First-principles data

- K2WO4 [C2/m]: revPBE energy of formation -2.14 eV per atom [lab value: formation enthalpy = -1582 kJ/mol (298.15 K, assessed thermochemical value)]
- A15 Nb3Sn: BEEF-vdW volume 18.9 Å³ per atom [lab value: volume = 18.33 Å³/atom (diffraction)]
- hexagonal P4O10 [R3c]: HSE06+D3 calculated band gap 7.83 eV [lab value: P4O10 (amorphous): optical gap = 8.6 eV (UV absorption edge)]
- GdFe3(BO3)4 [R32]: DFT-r2SCAN energy of formation -2.40 eV per atom
- cubic In2O3: PET-OMat (a learned potential that was trained on PBE), at its own relaxed structure and not DFT's volume 13.7 Å³ per atom [lab value: volume = 12.94 Å³/atom (diffraction)]
- sulvanite Cu3NbS4, on the r2SCAN structure: HSE06 with spin-orbit coupling calculated least direct gap 3.11 eV
- scacchite (MnCl2): r2SCANh calculated least direct gap 5.15 eV
- Mg2Pb [Fm-3m]: DFT (LDA) longitudinal speed of sound 3.79 km/s, transverse speed of sound 2.24 km/s, Debye temperature 250 K [lab value: Debye temperature = 244 K (300 K)]
- cubic RbBH4 [F-43m]: r2SCANh volume 13.9 Å³ per atom
- Hg3Se2Br2 [C2/m]: r2SCAN+rVV10 lattice constant a 17.515 Å, lattice constant b 9.339 Å, lattice constant c 9.889 Å, cell angle β 90.53 degrees [lab value: a = 17.529, b = 9.408, c = 9.775 Å (on the paper's own axes)]
- CaC2-type BaO2: DFT-PBEsol static permittivity 16.1 [lab value: static permittivity = 10.7 (C11, at 2 MHz)]
- rock salt CsH [Fm-3m]: rev-vdW-DF2 lattice constant a 6.310 Å [lab value: a = 6.376 Å (diffraction)]
- C15 ZrFe2 [Fd-3m]: rVV10 net moment 0.99 μB per atom [lab value: saturation moment per atom = 1.153 μB (single crystal, 4.2 K, saturation magnetization)]
- eulytine (Bi4Si3O12): r2SCAN+D3 isotropic shear modulus 57.7 GPa, isotropic Young's modulus 136 GPa, isotropic Poisson's ratio 0.181, elastic constant C11 154 GPa, elastic constant C12 29.7 GPa, elastic constant C13 29.7 GPa
- PrLuSe3 [Cmcm]: rVV10 volume 27.1 Å³ per atom [lab value: volume = 25.67 Å³/atom (193 K, diffraction)]
- Th2Se5 [Pbcn]: HSE06, corrected for spin-orbit coupling calculated least direct gap 1.55 eV
- EuCd2P2 [P-3m1]: DFT-PBEsol energy of formation -0.64 eV per atom
- chalcopyrite CuGaTe2: MS2 lattice constant a 5.984 Å, lattice constant c 11.945 Å [lab value: a = 6.016, c = 11.927 Å (chalcopyrite)]
- Nb [Im-3m]: r2SCAN+D3 bulk modulus 182 GPa [lab value: bulk modulus = 170 GPa (bcc)]
- C15 HoIr2: revTPSS volume 17.4 Å³ per atom [lab value: volume = 17.60 Å³/atom (diffraction)]
- Rb2Cu2TiS4 [P42/mcm]: DFT-PBEsol energy of formation -1.09 eV per atom
- Na2O2 [P-62m]: optB86b-vdW volume 12.4 Å³ per atom [lab value: volume = 12.40 Å³/atom (diffraction)]
- Ru2Si3 [Pbcn]: MACE-MPA-0 (a learned potential that was trained on PBE), at its own relaxed structure and not DFT's volume 13.9 Å³ per atom [lab value: volume = 13.45 Å³/atom (diffraction)]
- Sn2P2Se6 [P21/c]: vdW-DF3-opt2 volume 25.2 Å³ per atom [lab value: volume = 25.25 Å³/atom (diffraction)]
- rock salt PrAs: vdW-DF2 lattice constant a 6.243 Å [lab value: a = 6.01 Å (NaCl type, 298 K)]
- rock salt MgS: HSEsol highest phonon at Γ with LO-TO splitting 413 cm⁻¹, LO phonon at Γ 413 cm⁻¹ [lab value: zone-centre LO phonon = 430 cm⁻¹ (NaCl type)]
- rock-salt SrO [Fm-3m]: DFT-HSE06 volume 17.1 Å³ per atom [lab value: volume = 17.19 Å³/atom (298 K, diffraction)]
- distorted-rutile NbO2 [I41/a]: B3LYP Debye temperature 602 K [lab value: Debye temperature = 591 K (single crystal, 295 K, from elastic constants, ultrasonic pulse transit times)]
- delta3-MoN: RPBE elastic constant C33 693 GPa, elastic constant C44 236 GPa, elastic constant C66 168 GPa
- orthorhombic YAlO3: revPBE energy of formation -3.12 eV per atom [lab value: formation enthalpy = -3.7589 eV/atom (perovskite, 298 K)]
- hexagonal LiIO3: DFT-HSE06 electronic permittivity 3.17 [lab value: electronic permittivity = 3.06 (along c, measured optical dielectric tensor)]
- B33 ZrNi [Cmcm]: vdW-DF-cx volume 16.2 Å³ per atom [lab value: volume = 16.65 Å³/atom (diffraction)]